monoclinic MgCd7Se3Te5 (space group Cm, No. 8), uniaxial [010] strain of +1%, laterally clamped
functional: PBE+D3(BJ)
calculated band gap: 0.60 eV

orthorhombic Nb2CSi (space group Pmmn, No. 59), at the lattice parameters of Zr2CSi
functional: DFT-r2SCAN
calculated band gap: 0.00 eV

cubic Ge3As4 (space group P-43m, No. 215)
functional: GW (G0W0@PBE)
remark: doubtful: the step to a band edge, which was taken from another method's bands, may not hold here
calculated band gap: 0.43 eV

orthorhombic BAl3As4 (space group Amm2, No. 38), -1.5% (100) biaxial strain
functional: DFT (LDA)
calculated band gap: 0.44 eV

enargite (Cu3AsS4), +1.5% (001) biaxial strain
functional: DFT-HSE06
calculated band gap: 0.58 eV
experiment: unstrained Cu3AsS4 (enargite, Pmn21): band gap = 1.3 eV

WSe2, isolated sheet, at the lattice parameters of PtSe2
functional: HSE03
calculated band gap: 0.00 eV

Bh CoPt (space group P-6m2, No. 187)
functional: optB88-vdW
calculated band gap: 0.00 eV
experiment: CoPt (phase not stated): band gap = 0 eV (metallic, no gap)

orthorhombic In2GaAlSb4 (space group Pmm2, No. 25), uniaxial strain ∥ [010]: +2%
functional: PBE0@PBE
calculated band gap: 1.43 eV

scrutinyite-type SnO2, uniaxial strain ∥ [100]: -1.5%
functional: DFT-r2SCAN
calculated band gap: 2.09 eV
experiment: SnO2 (Pbcn): band gap = 3.74 eV (film, optical transmission)

tetragonal PbAl2HfO6 (space group P4/mmm, No. 123)
functional: LAK
calculated band gap: 2.71 eV

GeSnI4, isolated sheet, in-plane ε_xx = ε_yy = -0.75%
functional: HSE06+D3(BJ)
calculated band gap: 2.55 eV

rhombohedral BiSbS3 (space group R3m, No. 160), at 8 GPa
functional: rSCAN
calculated band gap: 0.00 eV